1. rock salt magnesium monoxide: PBEsol (remark: without LO-TO splitting) top zone-centre optical mode 393 cm^-1 [experiment: highest zone-centre phonon 396 cm⁻¹ (rocksalt, single crystal, 300 K, infrared spectroscopic ellipsometry)]
2. hafnium(IV) selenide (P2_1/c, No. 14), +2% biaxial strain in (100), no Poisson relaxation: PBE (remark: without LO-TO splitting) top zone-centre optical mode 226 cm^-1